Simulation summary

Q: What does DFT-PBEsol give for SnMnMg [P4/nmm] (spins alternating (001) planes)?
A: The unit-cell edge length a is 4.089 Å, the c lattice constant is 6.674 Å, the density ρ is 5.892 g/cm3 and the ⟨dNN⟩ is 2.734 Å.

Task: estimate the r2SCAN+D3(BJ) result for In7GaSe4S4 [P3m1] (-1.5% biaxial strain in the (0001) plane).
Answer: unit-cell edge length a 3.848 Å, c lattice constant 33.42 Å, density ρ 5.104 g/cm3, ⟨dNN⟩ 2.548 Å, shortest Ga–X distance (X in the first shell) 2.417 Å and first-shell Ga bond distance (max.) 2.615 Å

Task: estimate the DFT-r2SCAN result for SnAgNi₂ [Ama2] (at 6 GPa).
Answer: unit-cell edge length a 4.362 Å, unit cell dimension b 9.590 Å, c lattice constant 5.350 Å, density ρ 10.21 g/cm3, ⟨dNN⟩ 2.573 Å and shortest Sn–X distance (X in the first shell) 2.567 Å

Task: estimate the DFT-HSE06 result for hexagonal perovskite NiBaO₃.
Answer: unit-cell edge length a 5.644 Å, c lattice constant 4.778 Å, density ρ 6.148 g/cm3, ⟨dNN⟩ 2.053 Å, shortest Ba–X distance (X in the first shell) 2.829 Å and first-shell Ba bond distance (max.) 3.012 Å
When it is measured, a = 5.629, c = 4.811 Å (hexagonal).

Q: What does DFT-r2SCAN give for SnInAg [C2/m] (-2% uniaxial strain along [001])?
A: The unit-cell edge length a is 7.937 Å, the unit cell dimension b is 4.570 Å, the c lattice constant is 8.531 Å, the density ρ is 7.640 g/cm3, the ⟨dNN⟩ is 2.833 Å and the shortest Ag–X distance (X in the first shell) is 2.804 Å.

Task: estimate the r2SCAN+D3(BJ) result for In₃Te₄ [R3̄m] (+0.8% uniaxial strain along [1-100]).
Answer: unit-cell edge length a 4.294 Å, c lattice constant 41.14 Å, density ρ 6.518 g/cm3, ⟨dNN⟩ 2.933 Å, shortest Te–X distance (X in the first shell) 2.866 Å and first-shell Te bond distance (max.) 3.235 Å
In experiments on unstrained In3Te4 (hR7, R-3m), a = 4.27, c = 40.9 Å.

Task: estimate the DFT-r2SCAN result for Cr6FeCoB4 [Amm2].
Answer: unit-cell edge length a 4.181 Å, unit cell dimension b 7.103 Å, c lattice constant 7.234 Å, density ρ 7.265 g/cm3, ⟨dNN⟩ 2.131 Å and shortest B–X distance (X in the first shell) 2.061 Å

Task: estimate the r2SCAN+D3(BJ) result for C₁₀H₂₀MgO₁₂ [P1̄] (at 1.5 GPa).
Answer: unit-cell edge length a 5.232 Å, unit cell dimension b 6.358 Å, c lattice constant 11.03 Å, density ρ 1.754 g/cm3, ⟨dNN⟩ 1.113 Å and shortest H–X distance (X in the first shell) 0.969 Å
When C10H20MgO12 (P-1) is measured, a = 5.568, b = 6.366, c = 11.62 Å (296 K, X-ray diffraction, on the paper's own axes).

Q: What does DFT-r2SCAN give for Ni8B3C [P422]?
A: The unit-cell edge length a is 4.888 Å, the c lattice constant is 4.270 Å, the density ρ is 8.368 g/cm3, the ⟨dNN⟩ is 2.093 Å, the shortest B–X distance (X in the first shell) is 2.094 Å and the first-shell B bond distance (max.) is 2.135 Å.

Task: estimate the DFT-r2SCAN result for SnFe₇ [I4/mmm].
Answer: unit-cell edge length a 4.140 Å, c lattice constant 11.89 Å, density ρ 8.307 g/cm3 and ⟨dNN⟩ 2.511 Å

Q: What does DFT-PBEsol give for tetragonal NbGdO₄?
A: The unit-cell edge length a is 5.220 Å, the c lattice constant is 11.02 Å, the density ρ is 6.947 g/cm3 and the ⟨dNN⟩ is 1.954 Å.

Q: What does DFT-r2SCAN give for AuMgB₄ [P6/mmm]?
A: The unit-cell edge length a is 3.080 Å, the density ρ is 7.357 g/cm3 and the ⟨dNN⟩ is 2.033 Å.

Task: estimate the DFT-r2SCAN result for Sn₂CrO₆ [P4₂/mnm] (-2.4% uniaxial strain along [110]).
Answer: unit-cell edge length a 4.583 Å, c lattice constant 9.488 Å, density ρ 6.424 g/cm3, ⟨dNN⟩ 1.938 Å, shortest O–X distance (X in the first shell) 1.869 Å and first-shell O bond distance (max.) 2.100 Å

Task: estimate the DFT-r2SCAN result for Ni₃PdTi₂ZrP₄ [Pm] (+1.5% biaxial strain in the (001) plane).
Answer: unit-cell edge length a 6.275 Å, unit cell dimension b 3.695 Å, c lattice constant 6.853 Å, density ρ 6.203 g/cm3, ⟨dNN⟩ 2.344 Å and shortest Zr–X distance (X in the first shell) 2.634 Å

Q: What does DFT-HSE06 give for Zn₄Cd₃SSe₆ [Cm] (+0.75% uniaxial strain along [010])?
A: The unit-cell edge length a is 13.73 Å, the unit cell dimension b is 4.144 Å, the c lattice constant is 12.38 Å, the density ρ is 5.231 g/cm3, the ⟨dNN⟩ is 2.487 Å and the shortest Se–X distance (X in the first shell) is 2.456 Å.

Q: What does DFT-r2SCAN give for Al₅Co₄Ru [Cmmm] (-0.8% biaxial strain in the (001) plane)?
A: The unit-cell edge length a is 3.998 Å, the unit cell dimension b is 19.98 Å, the c lattice constant is 2.899 Å, the density ρ is 6.763 g/cm3, the ⟨dNN⟩ is 2.439 Å and the shortest Ru–X distance (X in the first shell) is 2.469 Å.